1. NbFeSb (niobium iron antimonide) in F-43m, No. 216: hybrid DFT (HSE06) average volume per atom 16.9 Å³/atom
2. alpha-zirconium: HSE06+D3 average volume per atom 22.1 Å³/atom [experiment: volume 23.28 Å³/atom (diffraction)]
3. Ag8SnSe6 in Pmn21, No. 31: RPBE (remark: it relaxed far from the starting structure) average volume per atom 25.9 Å³/atom [experiment: volume 22.80 Å³/atom (diffraction)]
4. Ba3Sr2Ti5O15 in C2/m, No. 12: revTPSS average volume per atom 12.5 Å³/atom